Simulation summary

Compound	Symmetry	Theory	Remark	V/N [Å³ per atom]	observed
CuTi	P6̄m2	PET-MAD-S 1.6 (machine-learned potential)	-	14.0	CuTi (P4/mmm): volume = 14.08 Å³/atom (diffraction)
Ta2WMo2	Cm	DFT-PBE	-	16.7	-
BaCsI₃	Pnma	DFT-PBEsol	doubtful: a label or description may not fit the structure that was computed	48.2	-
Sr₂Pd₄As₂BiP	P4mm	DFT-PBE	-	21.4	-
ordered In₀.₇₅Ga₀.₂₅As₀.₅Sb₀.₅	Fmm2	DFT-r2SCAN	-	30.2	-
MoSTe	P6₃mc	PBE+D3(BJ)	-	20.3	-
alpha-quartz silica	P3₁21	DFT (LDA)	-	11.8	volume = 12.58 Å³/atom (diffraction)
MoTiC	I4̄m2	MACE-MPA-0 (machine-learned potential)	-	13.0	-